According to r2SCAN ΔSCF on HSE06 geometries, an N atom (bonded to 4 Ga at 1.94 to 1.95 Å; 5.0 Å from the defect's centre; 4.0 Å into the GaN from the interface at the Ga face (0001) of GaN) at interstitial H (charge -1; 5.2 Å into the GaN from the interface at the Ga face (0001) of GaN) in a stack of SiO2/GaN system (polar GaN orientations) (remark: atoms' shifts narrowly missed their lab check; one small model of the interface) has a ΔEB(N 1s) with respect to the mean EB inside the GaN without the defect of -0.34 eV.
At the r2SCAN+rVV10//rev-vdW-DF2 level, the reaction HCl* → Cl* + H* on Ni/Si-terminated NiSi(111) precovered with 3.5 Cl per nm² (lateral cell area: 1.16 nm²) (remark: not checked against measurements; the layer rearranges into a higher form than its reference, and a lower one may exist) shows an energy of reaction with all species adsorbed separately of -1.10 eV.
At the HSE06 on r2SCAN+rVV10 geometries level, a suspended 2-cation-layer-thick membrane cut parallel to the (011) plane of polar orthorhombic HfO2 (Pmn2_1) (indexing cell: 3.4 × 5.1 × 3.8 Å, surfaces: bare, face naming: by as-cut polarization) (remark: not checked against measurements) shows a parent bulk phase energy with the monoclinic (P21/c) bulk set to zero of 135.6 meV per cation.
At the r2SCAN+rVV10//rev-vdW-DF2 level, the reaction CF4* → CF3* + F* on Ir(211) (remark: not checked against measurements) shows an energy of reaction with all species adsorbed separately of -1.15 eV.
According to ωB97M-V//ωB97X-D3(BJ), the dissociation of gaseous CH3CF2CH3⁺ into CH3CFCH3 and F⁺ (parent molecule: 2,2-difluoropropane) (remark: not checked against measurements) has an energy of dissociation at 0 K of 11.59 eV.
According to CCSD(T)//PBE0-D3(BJ), the gas-phase reaction V(OMe)4 → VH(OMe)3 + HCHO (remark: not checked against measurements; the saddle lies below the separated products) has an enthalpy of activation, ΔH‡, at T = 298 K for one step of 217.7 kJ/mol.
At the HSE06 on r2SCAN+rVV10 geometries level, cubic zinc-blende GaN with 50% of the cations substituted by Lu (relaxed lattice parameters and positions (zero stress), one Ga24Lu24N48 SQS, no configurational averaging) (remark: not checked against measurements) shows a valence band edge relative to the wurtzite VBM, with levels aligned at the anions of -0.08 eV and a shift of the conduction band minimum from its wurtzite-phase value, referenced to the anions of -0.19 eV.
According to r2SCAN meta-GGA, a pair made of hydrogen in an interstitial position and hydrogen in an interstitial position in diamond (carbon) (charge 0, C3v symmetry, local vibrational mode: the highest of 3, shared by the defect's H and H) has a change in harmonic vibrational wavenumber upon substituting deuterium for both hydrogen atoms in the defect of -1043.7 1/cm, a ν(H)/ν(D) (harmonic, H → D at both defect H atoms) of 1.375 and a change in harmonic vibrational frequency when carbon-13 replaces one carbon-12 atom 1.02 Å from the defect's hydrogen of -5.9 1/cm.
According to RPBE//rev-vdW-DF2, MoO(OH)* → MoO2* + H* on the Mo/N-terminated β-Mo2N(001) surface (remark: this method puts whole depositions too far uphill) has an energy of reaction with all species adsorbed separately of -0.49 eV.
According to harmonic transition-state theory on RPBE//rev-vdW-DF2, the decomposition of an adsorbed C6 chain to adsorbed CCCC and adsorbed C2 on silicon-terminated NbSi2(10-12) (chain-C6: a chain of bare carbon atoms) has a log10 k_fwd (s⁻¹) at 200 °C of 4.8, a log10 k_fwd (s⁻¹) at 300 °C of 6.4, a log10 k_fwd (s⁻¹) at 400 °C of 7.5 and a log10 of the reverse reaction rate per site in s⁻¹ at unit coverages and 300 °C of 5.0.
According to RPBE, the Li-Ir-Al compound LiIrAl2 (space group Fm-3m) has an a-axis length of 6.080 Å. As measured, it has a = 6.006 Å (diffraction).
At the r2SCAN+rVV10 level, the etch step *W + *OH + HF(g) → *W-F + H2O(g) (HF turning OH into H2O; once the site has reacted with 1 HF) on W(110), with half a layer of O in threefold hollows (2×1) (1.13 nm² cell) (remark: not checked against measurements) shows a binding energy of the reactant on the surface before reaction (negative if bound) of -0.61 eV, an E_rxn, isolated reactants to isolated products of 0.40 eV, a ΔE_rxn (separated reactants → separated products, most favourable site found) of 0.22 eV and a ΔE_rxn (separated reactants → adsorbed products, before desorption) of -0.76 eV.
According to r2SCAN+rVV10, the band of the bend of SiH bonded to three Si (8 modes per cell) at the reacting site before the step Si-H* + RuCp2 → Si-Ru(C5H5)* + CpH on H-terminated Si(100)-(2×1) (one H per dimer atom) (A_cell = 1.2 nm²) (remark: not checked against measurements; this method's intensities are noisy on Si and Ge, and weak ones by twofold or more) has an infrared band strength per cell for out-of-plane polarisation of 1.5 km/mol.
At the r2SCAN + Boltzmann transport with a constant relaxation time level, Heusler YAu2In (space group Fm-3m) (DFT-r2SCAN optimised crystal structure) (remark: this method missed its lab check on Hall coefficients for a constant mean free path; the mean Hall coefficient's sign depends on the scattering that is assumed) shows a low-field ordinary Hall constant at 295 K (positive if hole-like) of -0.063 ×10⁻¹⁰ m³/C.
According to PBE0-D3(BJ) on r2SCAN+rVV10 geometries, the reaction Zn-O + H2O → Zn-OH + H-O of one molecule with one Zn-O bond in amorphous Zn2SiO4 (mean over 3 typical bonds) (remark: barely checked against measurements; a learned potential made the glass; probably about 0.2 eV too low, to judge by coupled cluster on molecules; the search is unsure in glasses with a metal; many such bonds gave no path; at some sites the attacked bond doesn't fully break; a higher saddle may lie on the way; at some sites a higher saddle may lie on the way; at some sites it includes a lasting rearrangement of the glass) has an energy of the activated complex relative to the free gas and the bare glass of 1.14 eV.
At the PBEsol on r2SCAN+rVV10 geometries level, tetragonal BaTiO3, 180° DW, (100) wall plane, V_O at the wall (a, b lattice-matched to SrTiO3, defect charge +2 e, position (0, 0.5, 0.5) in fractions of the non-polar parent unit cell, 1 defect/65 Å² of domain wall, wall constrained to stay flat while moving) (remark: not checked against measurements; uncorrected for its images' field, which can attract the wall) shows a domain-wall step barrier through the defect, easier direction of 0.263 eV, a harder-direction activation barrier for a domain-wall step across the defect of 0.296 eV, an overall energy barrier for the domain wall to pass the defect, easier direction of 0.351 eV and an overall migration barrier of the domain wall past the defect in the harder direction of 0.351 eV.
At the HSE06 on r2SCAN+rVV10 geometries level, an antiparallel-stacked PtS2 bilayer in the AbC AcB configuration (planes listed from the bottom, A/B/C for anions, vertical displacement field given as D/ε0, positive values point upward, coordinates frozen, lower vacuum potential subtracted from upper, not counting the external field's own drop) (remark: not checked against measurements) shows a potential step at an applied field of -2 V/nm of -1694.3 mV, a potential step at an applied field of 0 V/nm of 91.8 mV and a potential step at an applied field of 2 V/nm of 1877.9 mV.
At the DLPNO-CCSD(T)/CBS//B3LYP-D4 plus ωB97M-V/SMD solvation with no outer waters level, [Ir(H2O)6]³⁺(aq) + Cl⁻(aq) ⇌ [IrCl(H2O)5]²⁺(aq) + H2O (remark: the same calculation in ωB97M-V/SMD missed its lab check; the method's mean absolute error on like measurements is 9.5 log units; a structure keeps a stray imaginary mode) shows a lg K for complex formation at 25 °C of 18.9.
At the r2SCAN+rVV10 level, a C atom (bonded to 2 H and O, and to Cu of the surface) of intact adsorbed HCHO on bare Cu(111) slab (surface coverage 1.14 nm⁻²) shows a carbon–hydrogen bond length of 1.09 Å, a carbon–oxygen bond length of 1.34 Å, an interatomic distance of the C-Cu bond (adsorbate to substrate) of 2.04 Å and a Δz above the uppermost heavy atom of the adsorbate-free surface of 2.0 Å.
According to r2SCAN meta-GGA, a pair made of a carbon atom occupying an oxygen lattice site and sodium in an interstitial position in α-quartz silicon(IV) oxide (net charge -1 e) (remark: such values missed their lab check) has an O 1s binding energy shift relative to defect-free bulk in the initial-state approximation (single atom 4.3 Å from the defect centre) of -0.16 eV, an O 1s binding energy shift relative to defect-free bulk in the initial-state approximation (single atom 4.4 Å from the defect centre) of -1.17 eV, an O 1s binding energy shift relative to defect-free bulk in the initial-state approximation (single atom 4.5 Å from the defect centre) of -0.08 eV and an O 1s binding energy shift relative to defect-free bulk in the initial-state approximation (single atom 5.3 Å from the defect centre) of -1.24 eV.
At the DFT-LDA level, wurtzite GaN alloyed with Ca and Ti at 8.33% and 8.33% of the cation sites, respectively ((0001) film, εxx = εyy = -2%, single SQS cell (Ga40Ca4Ti4N48), single ferroelectric domain) (remark: not checked against measurements) shows an elastic constant C11 of 329 GPa, an elastic constant C12 of 160 GPa, an elastic constant C13 of 121 GPa, an elastic constant C33 of 347 GPa and an elastic constant C44 of 72 GPa.
At the transition-state theory on HSE06-D3(BJ)//r2SCAN+rVV10 (no better than guessing on published processes) level, the initial uptake of bis(cyclopentadienyl)cobalt with no inhibitor on Cu2O(100) representing native copper oxide (bridging OH density 5.6 nm⁻²) versus a-SiO2 (OH density 4.1 nm⁻²) (precursor pressure of 10 Pa) (remark: r2SCAN+rVV10 missed its lab check on sticking probabilities; first steps on ideal surfaces, not a film's selectivity; one patch of a glass that a learned potential made; the slab has a lower form; this approach missed its lab check on selectivity) shows a log10 of the uptake rate ratio, surface-oxidized Cu versus SiO2, 150 °C of -5.1, a log10 of the uptake rate ratio, surface-oxidized Cu versus SiO2, 250 °C of -4.2 and a log10 of the uptake rate ratio, surface-oxidized Cu versus SiO2, 350 °C of -3.5.
According to rev-vdW-DF2, the reaction Ru(cyclo[CCHCHCHCH])(C2H5)(CO)2* → Ru(C2H5)(CO)2* + cyclo[CCHCHCHCH]* on Ru(10-15) (remark: this method missed its lab check) has an activation energy from the adsorbed reactant of 0.73 eV.
At the transition-state theory on rev-vdW-DF2//r2SCAN+rVV10 (no better than guessing on published processes) level, the initial uptake of HfCl4 after the inhibitor 3-hexyne (100 Pa; a full layer wherever it stays) on clean Cu(111) vs. amorphous Ta2O5 with 4.7 OH/nm² (precursor pressure of 10 Pa) (remark: this method missed its lab check on sticking probabilities; first steps on ideal surfaces, not a film's selectivity; one patch of a glass that a learned potential made; the limits are for a further step that takes 1 s or no time; the slab has a lower form; this approach missed its lab check on selectivity; uptake on Cu(111) is rough; uptake on Ta2O5 may be too high) shows a lower limit of log10 r_uptake(Cu(111)) − log10 r_uptake(Ta2O5) at 150 °C of -8.8, a lower limit of log10 r_uptake(Cu(111)) − log10 r_uptake(Ta2O5) at 250 °C of -13.7, a lower limit of log10 r_uptake(Cu(111)) − log10 r_uptake(Ta2O5) at 350 °C of -11.1, an upper limit of log10(R_Cu(111)/R_Ta2O5) for uptake at 150 °C of 0.0, an upper limit of log10(R_Cu(111)/R_Ta2O5) for uptake at 250 °C of -2.5 and an upper limit of log10(R_Cu(111)/R_Ta2O5) for uptake at 350 °C of -0.1.
According to ωB97M-V/SMD//B3LYP-D4, the aqueous cleavage of the Ta-O bond of TaO(OH)2-OTaO(OH)2 (a cluster model of Ta2O5) by H2SO4 (3 further explicit waters, etchant at 1 mol/L, its parts already together, a path on which the metal first binds the new group) (remark: this method missed its lab check; includes the metal's uptake of water; the metal may hold too few waters; forms with a further bridge, which can be much lower, were left out) has a Gibbs free energy of the reactant complex relative to the separated reactants at 25 °C of -104.0 kJ/mol, a Gibbs free energy of the first transition state (Ta-O bond formation and H transfer) relative to the separated reactants at 25 °C of -93.4 kJ/mol, a relative Gibbs energy of intermediate 1 (bond intact, new group other than H2O on the metal center, 25 °C, separated reactants = 0) of -141.8 kJ/mol, a relative Gibbs energy of TS2 (hydrogen transfer, 25 °C, separated reactants as zero) of -106.2 kJ/mol, a relative free energy of the bond-intact second intermediate bearing a new non-aqua ligand on the metal (25 °C, sum of isolated reactants set to zero) of -112.3 kJ/mol and a Gibbs energy ΔG at 25 °C of the third intermediate referenced to the separated reactants (uncleaved bond, new ligand other than water at the metal centre) of -88.1 kJ/mol.
According to binary-encounter-Bethe (BEB) theory on Hartree-Fock orbitals with an ωB97M-V threshold, gaseous AlMe(nPr) (name: methyl(propyl)aluminium) (remark: not checked against measurements) has a k_ion (Maxwellian electrons, kBT = 2 eV) of 1.1e-15 m³/s, a k_ion (Maxwellian electrons, kBT = 3 eV) of 5.4e-15 m³/s, a k_ion (Maxwellian electrons, kBT = 5 eV) of 2.6e-14 m³/s and a k_ion (Maxwellian electrons, kBT = 10 eV) of 1.2e-13 m³/s.
According to HSE06 hybrid DFT, Au on Ga's site in wurtzite GaN (space group P63mc) (net spin 3 μB at charge +1 and 2 μB at charge 0) (remark: such barriers missed their lab check, and real ones can be far lower) has an electron capture barrier from Marcus theory (initial charge state +1) of 2.17 eV, a classical thermal barrier for hole capture from the 1D configuration-coordinate model, starting charge state 0 of 0.08 eV and a ΔEb for h⁺ capture (Marcus), initial charge state 0 of 0.09 eV.
At the r2SCAN meta-GGA level, non-defect Ga-O bond near the interface of a-InGaZnO4 covered by a-Al2O3 (2.3 Å into the amorphous InGaZnO4 from interface 1, total charge 0, reaction: among the atoms of Ga-O + H2, a step that breaks Ga-O, In-O, In-O, In-O, Zn-O, Zn-O, Zn-O, O-Al and H-H and forms In-O, In-O, Zn-O, Zn-H, Zn-O, O-H and O-Al) (remark: one path at one site in one model; a more direct path may be much lower; may include a change elsewhere in the stack; not checked against measurements) shows a barrier for the forward reaction of 1.01 eV and an activation energy of the reverse reaction of 0.33 eV.
According to HISS, Cl occupying the oxygen site in amorphous 10:1:1 In-Ga-Zn oxide (n-type limit (EF at the CBM), ½Cl2 and ½O2 reservoirs, O site with pre-defect bonds to In of 2.15, 2.15, 2.21 and 2.21 Å) (remark: a learned potential made the glass; not checked against measurements; one site in one model) has a defect formation energy, q = +1 of 3.16 eV.
According to ωB97M-V//ωB97X-D3(BJ), gaseous W(CO)4(CNMe) (name: tetracarbonyl(methyl isocyanide)tungsten) has a weight of W-centered 5d orbitals in the vertical-ionization hole orbital of 64 %, a weight of O-centered 2p orbitals in the vertical-ionization hole orbital of 18 %, a weight of C-centered 2p orbitals in the vertical-ionization hole orbital of 12 %, a weight of N-centered 2p orbitals in the vertical-ionization hole orbital of 4 % and a r.m.s. radius of the orbital that loses an electron on vertical ionisation of 1.9 Å.
According to LAK ΔSCF on r2SCAN geometries, an O atom (neighbours Zn at 1.95 Å (which has 4 O), Zn at 2.12 Å (5 O), In at 2.16 Å (5 O), In at 2.17 Å (5 O); 3.87 Å from the defect) at interstitial H (charge -1; as H on metal; nearest metals Zn at 1.6 Å, In at 2.0 Å, Zn at 2.3 Å, Zn at 2.8 Å and In at 3.3 Å) in amorphous In-Zn mixed oxide with a molar In-to-Zn ratio of 1:2 (remark: not checked against measurements; a learned potential made the glass; usually not the lowest form at this charge; without the cell's charged background, about 0.2 eV higher per unit of positive charge) has an O 1s XPS binding energy shift vs. the mean over O atoms in the defect-free film of -0.20 eV.
At the HSE06 hybrid DFT level, a vacancy of B next to a vacancy of N in h-BN (space group P63/mmc) (at the measured lattice, charge -1, spin 1/2, about C2v symmetry, nucleus: N with 2 B at 1.39 to 1.40 Å, with the most spin, mean of 2 alike) (remark: the sign means little, as η is near 1) shows a ¹⁴N nuclear quadrupole coupling constant of -0.87 MHz and an EFG asymmetry parameter η of 0.98.